RuNi2Al3 [P-3m1, trigonal] | MACE-MPA-0 (machine-learned potential) | atomic volume 12.7 Å³ per atom
ordered RuNi3Si1.5Ge0.5 [Pm, monoclinic] | PET-MAD-S 1.6 (machine-learned potential) | atomic volume 11.7 Å³ per atom
Ga2Si2O7 [C2/m] | DFT (PBEsol) | atomic volume 10.4 Å³ per atom
orthorhombic InS [Pnnm] | DFT (PBEsol) | atomic volume 23.1 Å³ per atom [observed: volume 23.29 Å³/atom (diffraction)]
Re2Ir3Zn [P4/mmm, tetragonal] | r2SCAN meta-GGA | atomic volume 14.2 Å³ per atom
C5H6N2O4 [P-1, triclinic], +2% isotropic strain within the (010) plane | r2SCAN+D3(BJ) | atomic volume 9.4 Å³ per atom [observed: unstrained C5H6N2O4 (P-1): volume 9.88 Å³/atom (293 K, diffraction)]
A15 Nb3Ge | DFT (PBEsol) | atomic volume 16.6 Å³ per atom [observed: volume 17.25 Å³/atom (diffraction)]
CuSeF [C2/m, monoclinic] | r2SCAN+D3(BJ) | atomic volume 16.2 Å³ per atom
SrAuAs [P-6m2], -1.2% biaxial strain in the (0001) plane | TM | atomic volume 24.0 Å³ per atom
Rb2UBr6 [Fm-3m], +4.5% biaxial strain in the (001) plane | r2SCAN meta-GGA | atomic volume 38.4 Å³ per atom
Zr2CdC [P63/mmc, hexagonal] | HSE06 hybrid DFT | atomic volume 18.3 Å³ per atom
Sc2RhCu [Fm-3m, cubic] | PET-OMAD-S (machine-learned potential) | atomic volume 16.3 Å³ per atom